Simulation summary

Formula, Space group, System, Method, Remark, Result, measured
tetragonal Co2MnFe, P4/mmm, -, vdW-DF2, -, net magnetic moment 2.24 μB per atom, -
orthorhombic Ba3CaS4, Cmmm, -, r2SCAN, -, volume 30.7 Å³ per atom, -
trigonal Cd2Zn2STe3, P3m1, -, r2SCAN, -, hole mass (harmonic mean over directions) 0.266 m_e, -
trigonal Fe3As2, P-3m1, -, SevenNet-0 (machine-learned potential), -, formation energy -0.05 eV per atom, -
Mg5STe4, I-4m2, -, PBEsol, -, elastic constant C13 34.88 GPa; elastic constant C33 42.88 GPa; elastic constant C44 17.14 GPa; Poisson's ratio (Hill average) 0.360; longitudinal speed of sound in a polycrystal 3.950 km/s; transverse speed of sound in a polycrystal 1.848 km/s, -
tetragonal Ag2CuRu, I-4m2, -, rSCAN, -, computed band gap 0.00 eV, -
wurtzite GaP, -, (11-20) plane strained biaxially by -1.5%, LDA, -, computed smallest direct gap 1.113 eV, "GaP (P63mc): band gap = 2.19 eV (nanostructure, film, 10 K, photoluminescence excitation)"
tetragonal Mg2ZnO3, P4/nmm, uniaxially strained by +1.5% along [100], r2SCAN, -, "energy relative to the unstrained cell 1.765 meV/atom; uniaxial stress, positive in tension 4.136 GPa", -
tetragonal Ir4NbV3, I4/mmm, -, PBEsol, -, density of states within about 0.2 eV of the Fermi level 1.046 states/eV per atom; shear modulus (Hill average) 127.9 GPa; Young's modulus (Hill average) 335.1 GPa; elastic constant C11 513.5 GPa; elastic constant C12 124.9 GPa; elastic constant C13 231.8 GPa, -
tetragonal ThNBr, P4/nmm, -, PBEsol, doubtful: it relaxed to a cell whose proportions differ from the given one's by over 8%, volume 20.6 Å³ per atom, -
monoclinic CdZn3SSe3, Cm, -, PBEsol, without LO-TO splitting, highest zone-center phonon frequency 297 cm⁻¹, -
sulvanite-type Cu3TaTe4, -, -, HSE06, -, computed smallest direct gap 2.293 eV, -
LiTiCu4, F-43m, on the lattice of LiZrCu4, PBEsol, without LO-TO splitting, highest zone-center phonon frequency 335 cm⁻¹, -
ScZr4Zn, Cmmm, -, r2SCAN, -, density of states within about 0.2 eV of the Fermi level 1.087 states/eV per atom, -
Zr3Pt6Fe2Co, C2/m, -, PBEsol, -, computed band gap 0.00 eV, -
trigonal TiSnPtS6, P3m1, using the HfSnPtS6 cell parameters, r2SCAN-L, -, computed band gap 0.46 eV, -